compound	space group	case	experiment	functional	remark	result
CaF2-type CoSi$_{2}$	-	-	a = 5.37 Å (CaF2 type), density 4.9 g/cm³ (300 K)	DFT-LDA	-	lattice constant a 5.286 Å; density 5.176 g/cm³; mean distance to the nearest neighbour 2.289 Å; shortest distance from Co to its first shell of neighbours 2.289 Å; longest distance from Co to its first shell of neighbours 2.289 Å
ordered Hf$_{0.25}$Ti$_{0.75}$O$_{2}$	#115	(100)-plane biaxial strain: -1%	-	GFN1-xTB (tight binding)	-	energy relative to the unstrained cell -0.280 meV/atom; mean in-plane stress, positive in tension -0.320 GPa
3R-MoS$_{2}$	#160	[11$\bar{2}$0] axis strained uniaxially by +1.2%	unstrained MoS2 (R3m): volume 17.73 Å³/atom (diffraction)	PET-OMat-S+D3(BJ) (machine-learned potential)	-	volume 17.6 Å³ per atom
ZnBa$_{2}$H$_{6}$	#139	in the Pb$_{2}$ZnH$_{6}$ lattice	-	WC	-	theoretical smallest direct gap 1.008 eV
CrN	#139	(001)-plane biaxial strain: -2.4%	unstrained CrN (phase not stated): ordered moment 2.4 μB (for Cr, 77 K)	DFT-LDA	-	largest spin moment on one atom 1.397 μB; energy relative to the unstrained cell 25.27 meV/atom; mean in-plane stress, positive in tension -21.59 GPa
AlGa$_{2}$As$_{3}$	#8	-	-	PET-OMat-S (machine-learned potential)	-	bulk modulus 62 GPa
Pb$_{5}$Ge$_{11}$	#156	(0001)-plane biaxial strain: +3%	-	r²SCAN	doubtful	energy relative to the unstrained cell 15.26 meV/atom
In8GeSiO16	P-1	at 4 GPa	-	TPSS	-	mean electron effective mass 0.21 electron masses
VCrFeO$_{6}$	#102	-	-	r²SCAN	-	net magnetic moment 0.33 μB per atom
Ni$_{2}$CoMgC	#123	applied [100]–[001] shear of +1.5%	-	GGA-PBE	-	density of states at the Fermi level 0.674 states/eV per atom
InB$_{2}$As$_{3}$	#187	-	-	PBE+D3(BJ)	-	volume 18.3 Å³ per atom
Ga2AlAsSb2	Imm2	-	-	PBE0@PBE	-	theoretical smallest direct gap 1.493 eV